Within LAK, cubic TaTiW4 (F-43m) is found to have a density of states within about 0.2 eV of the Fermi energy of 0.442 states/eV per atom.

Within PBEsol, monoclinic N4P3Sb (Cm) is found to have a volume per atom of 15.0 A^3/atom.

Within rVV10, triclinic C6H6Al2F2O4 (P-1) is found to have a Hill shear modulus of 11.56 GPa, a modulus of elasticity (Hill average) of 30.13 GPa and a Poisson's ratio from the Hill-averaged bulk and shear moduli of 0.303.

orthorhombic CaNi2Pb6Pd2 (Amm2) was studied in PET-OMat-S (machine-learned potential) (remark: without LO-TO splitting), where its top zone-centre optical mode equals 150 cm^-1.

trigonal Hf3S2Se6Zr (P3m1) was studied in MACE-MPA-0+D3(BJ) (machine-learned potential), where its volume per atom equals 23.5 A^3/atom.

tetragonal Al4Ca2Ga3Pd (P-4m2) was studied in r²SCAN, where its D_calc equals 4.300 g/cc, its mean nearest-neighbour distance equals 2.683 angstrom, its lattice parameter a equals 4.213 angstrom, its c equals 10.96 angstrom and its ⟨d⟩ from the Pd site to its 4 NNs equals 2.534 angstrom.

Ti3CrCN (Amm2) (spins parallel) was studied in PBEsol, where its net magnetization equals 0.06 μB/atom.

Within PBEsol, tetragonal BaLa4Sr4 (I4/mmm) is found to have a D_calc of 4.542 g/cc, a mean nearest-neighbour distance of 3.848 angstrom, a lattice parameter a of 11.75 angstrom, a c of 5.527 angstrom and a ⟨d⟩ from the La site to its 12 NNs of 3.900 angstrom.

Within PBEsol, cubic zirconium carbide (remark: without LO-TO splitting) is found to have a top zone-centre optical mode of 442 cm^-1. When it is measured, the zone-centre TO phonon is 13 THz (zone-centre optical mode, TO and LO not distinguished).

Ga2In5As2Sb5 (R3m) (at 1 GPa) was studied in r²SCAN, where its volume per atom equals 30.9 A^3/atom.

monoclinic Li2S6SiY2 (Cc) was studied in PBEsol (remark: doubtful), where its m_h* (harmonic average over directions) equals 2.503 mₑ.

orthorhombic BiO9Pb2ScSn2 (Cmmm) was studied in r²SCAN, where its median of the optical transition energies equals 5.960 eV.

rhombohedral Ga3In2N4Sb (R3m) was studied in WC (remark: doubtful: it includes the strain energy of another functional's geometry), where its heat of formation equals -0.16 eV per atom.

Zr5MnRh4 (P4/mmm) was studied in HSE06, where its heat of formation equals -0.66 eV per atom.

BaZnInGa2 (Imm2) was studied in PET-OMAD-S (machine-learned potential), where its B_0 equals 47 GPa.

orthorhombic Br5ClO6Os3 (Fmm2) was studied in r2SCAN+D3(BJ), where its volume per atom equals 20.4 A^3/atom.

rhombohedral CdGe4Mg2O7 (R3m) was studied in SOGGA, where its density of states within about 0.4 eV of the Fermi energy equals 0.232 states/eV per atom.

hexagonal CaZnOS (calcium zinc oxysulfide) (P63mc) was studied in r²SCAN, where its volume per atom equals 17.3 A^3/atom.

Within LDA, Li3VO4 (I4/mmm) (on the lattice of Li3NbO4) (remark: doubtful: the gap is so narrow that the bands may be crossed or inverted) is found to have a calculated minimum direct band gap of 0.087 eV. In the lab, unstrained Li3VO4 (Pmn21) shows an optical gap of 3.87 eV (single crystal, UV-visible transmission edge).

triclinic C8H7BrO2Ru (P-1) (at p = 6 GPa) was studied in rVV10 (remark: doubtful: the cell isn't fully relaxed), where its softest optical mode frequency at q = 0 (negative if unstable) equals 58.81 cm^-1.

Within r2SCAN+rVV10, monoclinic FeS5TeV2 (Cm) (using the FeNb2TeS5 cell parameters) (remark: doubtful) is found to have a net magnetization of 0.20 μB/atom.

Ba2SrSn3O9 (P4/mmm) was studied in SCAN, where its calculated E_gap equals 1.62 eV.

LaYTa2O8 (C2) (+1% biaxial strain in the (001) plane) was studied in mBJ, where its calculated E_gap equals 5.10 eV.

Within PBEsol, orthorhombic P4Rb4TiZr (I222) is found to have an electron effective mass of 1.34 mₑ.